Computed values

| formula | space group | system | theory | remark | top optical phonon [cm⁻¹] | experiment |
|---|---|---|---|---|---|---|
| tetragonal FePt2Ni | P4/mmm | (001) plane strained biaxially by +0.5% | hybrid DFT (HSE06) | without LO-TO splitting | 244 | - |
| orthorhombic CaYAgSe3 | Cmcm | - | DFT (PBEsol) | without LO-TO splitting | 205 | - |
| tetragonal WCuIrRh | I-4m2 | - | DFT (PBEsol) | without LO-TO splitting | 221 | - |
| rhombohedral YAlCO | R-3m | - | MACE-MPA-0 (machine-learned potential) | without LO-TO splitting | 653 | - |
| tetragonal W2SiP | P4mm | - | hybrid DFT (HSE06) | without LO-TO splitting | 390 | - |
| chalcopyrite MgSiP2 | I-42d | - | DFT (PBEsol) | without LO-TO splitting | 480 | - |
| orthorhombic Nb2InB2 | Cmmm | - | PET-MAD-S 1.6 (machine-learned potential) | without LO-TO splitting | 911 | - |
| rhombohedral Li2OsCl6 | R-3 | - | r²SCAN+D3(BJ) | doubtful: the run may have ended in a false, metastable or unconverged electronic or spin state; without LO-TO splitting | 366 | - |
| InGa6As7 | I-4m2 | - | DFT (PBEsol) | without LO-TO splitting | 273 | - |
| Mg2SiO4 | P-3m1 | +1% biaxial strain in the (0001) plane | DFT (r2SCAN) | without LO-TO splitting | 983 | unstrained Mg2SiO4 (spinel, Fd-3m): highest zone-centre phonon = 837 cm⁻¹ (powder, micro-Raman) |
| hexagonal GdCuO2 | P6_3/mmc | - | PET-OMat-S (machine-learned potential) | without LO-TO splitting | 698 | - |
| cubic Nb2VMn | Fm-3m | - | hybrid DFT (HSE06) | doubtful: a missing or small moment may come from starting with too little spin, or none; without LO-TO splitting | 280 | - |
| orthorhombic Sc2Ga3N5 | Imm2 | - | DFT (r2SCAN) | without LO-TO splitting | 686 | - |
| orthorhombic HfTaNbC3 | Imm2 | under uniaxial strain of -1.5% in the [100] direction, other dimensions fixed | DFT (PBEsol) | without LO-TO splitting | 666 | - |
| orthorhombic MoS3 | Imma | (001) plane strained biaxially by -2% | DFT (PBEsol) | without LO-TO splitting | 470 | - |
| tetragonal Ni2CuAl | P4/mmm | - | PET-OMAD-S (machine-learned potential) | without LO-TO splitting | 329 | - |